Computed values

Compound  Symmetry  Method  Result  observed
LiAuF₄ (lithium tetrafluoroaurate)  C2/m, no. 12  HSE06  calculated least direct gap 4.27 eV; calculated band gap with spin-orbit coupling 4.14 eV  -
Pb₄SCl₆  Imm2, no. 44  HSE06  calculated least direct gap 3.16 eV  optical gap = 2.5 eV (Pb4SeBr6 type, reflection spectra)
Rb₂TlBiF₆  R3, no. 146  HSE06  calculated least direct gap 5.48 eV  -
Hg(OH)F (mercury(II) hydroxide fluoride)  Pmn2₁, no. 31  optB86b-vdW  calculated least direct gap 0.36 eV  -
LiBeF₃ (lithium trifluoroberyllate)  R3c, no. 161  HSE06  calculated least direct gap 10.05 eV  -
B8 magnesium telluride  -  HSE06  calculated least direct gap 2.80 eV; calculated band gap with spin-orbit coupling 1.24 eV  MgTe (F-43m): band gap = 3.5 eV (quoted in the Experimental column of Table 1), band gap = 3.67 eV (2 K)
BaCdSbH  Pmn2₁, no. 31  HSE06  calculated least direct gap 1.68 eV  -
Bi₂CdHfO₆  R3, no. 146  r2SCAN  calculated least direct gap 3.60 eV  -
RuP₈  C2/m, no. 12  r2SCANh  calculated least direct gap 0.77 eV; density 3.65 g/cm³  -
NaBaIrH₆  F4̄3m, no. 216  PBEsol  calculated least direct gap 3.17 eV  -
KAu₃S₂  P3̄m1, no. 164  r2SCANh  calculated least direct gap 3.01 eV; density 6.99 g/cm³  -
RbScW₂O₈ (rubidium scandium double tungstate)  P3̄m1, no. 164  HSE06  calculated least direct gap 5.89 eV; density 4.53 g/cm³  -